First-principles data

Ba2AuP (barium gold phosphide) (space group R3m, #160), As dopant on a P site (As(P)), sublattice concentration 1/7 by DD-RSH-CAM -> calculated maximum gap around the Fermi energy 1.410 eV, calculated HOMO-LUMO gap 1.410 eV
pyrite-type GeN2, Br dopant on a Ge site (Br(Ge)), sublattice concentration 1/8 by MS2 -> calculated maximum gap around the Fermi energy 0.479 eV, calculated HOMO-LUMO gap 0.131 eV
FrICl2 (space group R-3m, #166), Br dopant on an I site (Br(I)), sublattice concentration 1/8 by HISS -> calculated maximum gap around the Fermi energy 4.069 eV, calculated HOMO-LUMO gap 4.069 eV
SrCu2O2 (space group I41/amd), Ir substituting for Sr, 10% Ir by DFT-PBEsol -> calculated maximum gap around the Fermi energy 1.310 eV, calculated HOMO-LUMO gap 0.000 eV; vs measured: undoped SrCu2O2 (I41/amd): band gap = 3.3 eV (298 K)
Sc2InAl3N6 (scandium indium aluminum nitride) (space group P-3m1, #164), B dopant on an Al site (B(Al)) (site 2 of 2), sublattice concentration 1/12 by vdW-DF-cx -> calculated maximum gap around the Fermi energy 0.490 eV, calculated HOMO-LUMO gap 0.490 eV
scheelite-type ZrSiO4, Pt dopant on a Si site (Pt(Si)), sublattice concentration 1/8 by TM -> calculated maximum gap around the Fermi energy 1.822 eV, calculated HOMO-LUMO gap 1.822 eV; vs measured: undoped ZrSiO4 (phase not stated): band gap = 6.5 eV
CdZn4S5 (cadmium zinc sulfide) (space group Cm, #8), neutral H interstitial defect (H(i)), 30-atom simulation cell by DFT (r2SCAN) -> calculated maximum gap around the Fermi energy 1.978 eV, calculated HOMO-LUMO gap 0.000 eV; vs measured: CdZn4S5 (alloy, F-43m): band gap = 3.25 eV (film, 190 nm, optical absorption)
Al5As2Sb3 (space group Cm, #8), Sn dopant on a Sb site (Sn(Sb)) (site 2 of 2), sublattice concentration 1/9 by r2SCAN+rVV10 (remark: doubtful) -> calculated maximum gap around the Fermi energy 0.636 eV
delafossite ScCuO2 (space group R-3m, #166), Cr dopant on a Sc site (Cr(Sc)), sublattice concentration 1/7 by hybrid DFT (HSE06) -> calculated maximum gap around the Fermi energy 3.571 eV, calculated HOMO-LUMO gap 3.571 eV, net magnetic moment of the simulation cell (spin only) 3 Bohr magnetons, maximum local spin moment 2.652 Bohr magnetons; vs measured: undoped ScCuO2 (3-layer polytype, R-3m): optical gap = 3.88 eV (powder, UV-vis absorption spectra)
CsKMgPb (space group Ama2), Ba substituting for K, 1 in 8 by DFT (r2SCAN) -> calculated maximum gap around the Fermi energy 0.236 eV, calculated HOMO-LUMO gap 0.000 eV
SrSnO3 (strontium tin oxide) (space group Imma, #74), Hf dopant on a Sr site (Hf(Sr)), sublattice concentration 1/8 by r2SCAN+rVV10+SOC -> calculated maximum gap around the Fermi energy 2.189 eV, calculated HOMO-LUMO gap 0.000 eV; vs measured: undoped SrSnO3 (Pnma): band gap = 4.0 eV (approximate value)
orthorhombic perovskite CaTiO3, Bi dopant on a Ti site (Bi(Ti)), sublattice concentration 1/8 by hybrid DFT (HSE06) -> calculated maximum gap around the Fermi energy 1.965 eV, calculated HOMO-LUMO gap 0.000 eV; vs measured: undoped CaTiO3 (Pnma): band gap = 3.4 eV
hexagonal ZnS, Sb dopant on a Zn site (Sb(Zn)), doped with 5.56% antimony by hybrid DFT (HSE06) -> calculated maximum gap around the Fermi energy 1.272 eV, net magnetic moment of the simulation cell (spin only) 1 Bohr magnetons, maximum local spin moment 0.292 Bohr magnetons; vs measured: undoped ZnS (2H, P63mc): band gap = 3.91 eV (2 K, gap at Gamma)
zinc-blende GaN, F dopant on a N site (F(N)), sublattice concentration 1/16 by DFT (LDA) -> calculated maximum gap around the Fermi energy 1.095 eV, calculated HOMO-LUMO gap 1.095 eV; vs measured: undoped GaN (zincblende, F-43m): band gap = 3.28 eV (0 K)
BaGa2B2O7 (space group Cmcm, #63), In dopant on a Ga site (In(Ga)), sublattice concentration 1/4 by hybrid DFT (HSE06) -> calculated maximum gap around the Fermi energy 5.497 eV, calculated HOMO-LUMO gap 5.497 eV
double perovskite Sr2AlTaO6 (space group Fm-3m) by r2SCAN0 -> calculated maximum gap around the Fermi energy 6.334 eV, calculated HOMO-LUMO gap 6.334 eV
In2GaAl3As6 (indium gallium aluminum arsenide) (space group P3m1, #156), Sn dopant on an In site (Sn(In)) (site 2 of 2), sublattice concentration 1/8 by hybrid DFT (HSE06) (remark: doubtful) -> calculated maximum gap around the Fermi energy 0.844 eV
La2MoO6 (lanthanum molybdenum oxide) (space group I41/acd, #142) by M05 -> calculated maximum gap around the Fermi energy 4.979 eV, calculated HOMO-LUMO gap 4.979 eV; vs measured: optical gap = 3.65 eV (at an unstated temperature, by reflection spectroscopy, on a powder)
K3NO3 (space group I4cm), Sr substituting for K (6-fold site), 16.7% Sr by LAK -> calculated maximum gap around the Fermi energy 1.404 eV, calculated HOMO-LUMO gap 0.000 eV
In7AlP7As (space group Pm, #6), neutral antisite As on the P sublattice (As(P)) (site 2 of 7), 32-atom simulation cell by DFT (r2SCAN) -> calculated maximum gap around the Fermi energy 1.029 eV, calculated HOMO-LUMO gap 1.029 eV
Sr2GeO4 (space group P21/c, #14), Au dopant on a Ge site (Au(Ge)), sublattice concentration 1/4 by hybrid DFT (HSE06) -> calculated maximum gap around the Fermi energy 2.002 eV, calculated HOMO-LUMO gap 1.429 eV, net magnetic moment of the simulation cell (spin only) 1 Bohr magnetons, maximum local spin moment 0.357 Bohr magnetons
Cd4Zn4Se7Te (space group Pm) by HSE12 -> calculated maximum gap around the Fermi energy 1.895 eV, calculated HOMO-LUMO gap 1.895 eV
CsFeS2O8 (space group P-3, #147), N dopant on an O site (N(O)) (2-fold site), doped with 12.5% nitrogen by hybrid DFT (HSE06) (remark: not the ground state) -> calculated maximum gap around the Fermi energy 2.402 eV, calculated HOMO-LUMO gap 2.255 eV, net magnetic moment of the simulation cell (spin only) 4 Bohr magnetons, maximum local spin moment 4.075 Bohr magnetons
W2Mo3Se10 (tungsten molybdenum selenide), two-dimensional structure by hybrid DFT (HSE06) -> calculated maximum gap around the Fermi energy 1.976 eV, calculated HOMO-LUMO gap 1.976 eV